Computed values

Q: What does DFT-PBE give for hexagonal antiperovskite Cs$_{3}$AuO?
A: The computed least direct gap is 1.49 eV.

Task: estimate the DFT (r2SCAN) result for LiCoSbO$_{4}$ in No. 74.
Answer: density 5.41 g/cm³, energy above competing phases 78 meV/atom and cohesive energy 4.48 eV/atom

Q: What does DFT (r2SCAN) give for LiLa(CN2)2 in P21/m?
A: The formation energy is -0.88 eV per atom.

Task: estimate the DFT (r2SCAN) result for K$_{3}$CuO$_{2}$ in No. 136.
Answer: volume 20.9 Å³ per atom

Task: estimate the r2SCAN+U+rVV10 result for Tl3CrBrCl4 in P4/mbm.
Answer: net magnetic moment 0.00 μB per atom

Q: What does r2SCAN+rVV10 give for LuSCl in No. 59?
A: The formation energy is -2.47 eV per atom.

Task: estimate the DFT (r2SCAN) result for Ca$_{7}$Gd$_{2}$O$_{10}$ in No. 166.
Answer: density 4.67 g/cm³, energy above competing phases 50 meV/atom and cohesive energy 5.99 eV/atom

Task: estimate the r2SCAN+D4 result for UOI in No. 129.
Answer: computed band gap 1.07 eV

Task: estimate the DFT (r2SCAN) result for NpPdAs in No. 194.
Answer: volume 21.1 Å³ per atom

Q: What does DFT (r2SCAN) give for NaLaScNbO6 in C2/m?
A: The volume is 12.8 Å³ per atom.

Task: estimate the r2SCAN+U result for Ba$_{2}$CoO$_{4}$ in No. 14.
Answer: density 5.56 g/cm³ and energy above competing phases -19 meV/atom

Q: What does r2SCAN+U give for NaBiNi$_{2}$O$_{6}$ in No. 149?
A: The net magnetic moment is 0.00 μB per atom.

Q: What does r2SCAN+U give for Mn$_{2}$V$_{3}$O$_{8}$ in No. 12?
A: The formation energy is -2.35 eV per atom.

Q: What does DFT-PBE give for NaBa4B3N6 in Im-3m?
A: The net magnetic moment is 0.00 μB per atom.

Experimentally, WMoSe4 (alloy, P63/mmc) has a smallest direct gap of 1.6 eV (80 K, reflectance).
Task: estimate the hybrid DFT (HSE06) result for WMoSe$_{4}$ in No. 51.
Answer: computed least direct gap 1.68 eV

Task: estimate the DFT (r2SCAN) result for ZrMnAl in No. 194.
Answer: net magnetic moment 0.00 μB per atom